When the Pd-Cu compound Pd5Cu3 (No. 107) is calculated with r²SCAN (remark: doubtful), the transverse speed of sound in a polycrystal is 2.245 km/s and the elastic Debye temperature is 314.4 K.
When BeCu2GeS4 (No. 39) is calculated with SevenNet-0 (machine-learned potential), the transverse speed of sound in a polycrystal is 2.664 km/s and the elastic Debye temperature is 341.9 K.
As measured, CuInSe2 (I-42d) has a transverse speed of sound of 1.982 km/s (polycrystal, 295 K, ultrasonic pulse-echo). As measured, CuInSe2 (chalcopyrite, I-42d) has a Debye temperature of 222 K (calorimetric, 0 K value, low-temperature specific heat). When copper indium diselenide (No. 12) is calculated with GGA-PBEsol, the transverse speed of sound in a polycrystal is 1.849 km/s and the elastic Debye temperature is 227.2 K.
When Rb2AsSiH (No. 11) is calculated with r²SCAN, the transverse speed of sound in a polycrystal is 1.554 km/s and the elastic Debye temperature is 171.8 K.
We ran rigid-ion Morse (force field) on Ba2SrO3 (barium strontium oxide) (No. 12) (ordered variant in C2) and found that its transverse speed of sound in a polycrystal is 2.359 km/s and its elastic Debye temperature is 290.8 K.
As measured, RuAl2 (orthorhombic TiSi2 type, Fddd) has a Debye temperature of 520 K (ceramic, from elastic constants, ultrasonic pulse echo). When the Ru-Al compound RuAl2 (No. 63) is calculated with HISS, the transverse speed of sound in a polycrystal is 4.008 km/s and the elastic Debye temperature is 558.2 K.
We ran r²SCAN on the Ni-Al compound Ni8Al (No. 139) and found that its transverse speed of sound in a polycrystal is 3.427 km/s and its elastic Debye temperature is 516.6 K.
We ran GGA-PBEsol on Mg3STe2 (No. 44) and found that its transverse speed of sound in a polycrystal is 1.988 km/s and its elastic Debye temperature is 216.1 K.
When ZrFeNi6 (P4/mmm) is calculated with GGA-PBEsol, the transverse speed of sound in a polycrystal is 3.183 km/s and the elastic Debye temperature is 467.5 K.
When Mn2Co3Si (P63/mmc) is calculated with GGA-PBEsol, the transverse speed of sound in a polycrystal is 3.121 km/s and the elastic Debye temperature is 462.7 K.
We ran SevenNet-0 (machine-learned potential) on K2SrZn2Se3S (No. 1) (P1 site ordering, fraction of unlike pairs = 44%) and found that its transverse speed of sound in a polycrystal is 1.654 km/s and its elastic Debye temperature is 180.0 K.
When Sr2BiI (strontium bismuth iodide) (No. 74) is calculated with SevenNet-0 (machine-learned potential), the transverse speed of sound in a polycrystal is 1.460 km/s and the elastic Debye temperature is 143.4 K.
When MgTiHgGa (Pmmm) is calculated with GGA-PBEsol, the transverse speed of sound in a polycrystal is 2.474 km/s and the elastic Debye temperature is 316.3 K.
When Cu4MnTe4 (copper manganese telluride) (No. 121) is calculated with r²SCAN, the transverse speed of sound in a polycrystal is 1.800 km/s and the elastic Debye temperature is 210.2 K.
Measurements on Co (P63/mmc) find a transverse speed of sound of 3000 m/s, or 3 km/s and a Debye temperature of 385 K (moderate-temperature value). We ran r²SCAN on hcp Co (P63/mmc) and found that its transverse speed of sound in a polycrystal is 2.950 km/s and its elastic Debye temperature is 448.4 K.
When GaO (Imm2) is calculated with GGA-PBEsol, the transverse speed of sound in a polycrystal is 2.940 km/s and the elastic Debye temperature is 391.2 K.